Calculated properties

## tetragonal Ac₂NiCoO₆ [I4/m]
r2SCAN+U results
formation energy per atom: -2.5 eV/atom

## monoclinic FeCl₂F [C2]
r2SCAN+U results
net magnetization: 0.0 μB per atom

## trigonal Eu₂Bi₂S₅ [P3̄m1]
r2SCAN+rVV10 results
remark: the magnetic order is undecided
net magnetization: 1.6 μB per atom

## orthorhombic ZrTaN₃ [Cmcm]
DFT (r2SCAN) results
formation energy per atom: -1.5 eV/atom

## K2VO(P2O7) [P4bm]
r2SCAN+U results
V/N: 14 Å3/atom
measured: volume = 14.28 Å³/atom (diffraction)

## monoclinic Mn₅NiGa₃ [C2/m]
DFT (r2SCAN) results
V/N: 14 Å3/atom

## CsCu3Se2 [C2]
a learned potential, which relaxed it where DFT didn't results
MLIP-optimized volume: 31.29 Å3/atom
formation energy E_f from a purely MLIP-based relaxation: -0.471 eV/atom
E_hull (ML potential only, no DFT relaxation): 122 meV per atom

## tetragonal NpNiB₄ [P4/mmm]
DFT (r2SCAN) results
calculated band gap Eg: 0.0 eV

## LiFe2F6 [P2]
r2SCAN+U results
V/N: 11 Å3/atom
measured: LiFe2F6 (P42nm): volume = 11.34 Å³/atom (diffraction)

## monoclinic HgSiTe₃ [C2/m]
vdW-DF3-opt2 results
formation energy per atom: 0.0 eV/atom

## tetragonal URh₂GaGe [P4/nmm]
DFT (r2SCAN) results
net magnetization: 0.0 μB per atom

## zircon-type titanium orthosilicate
r2SCAN+U results
net magnetization: 0.0 μB per atom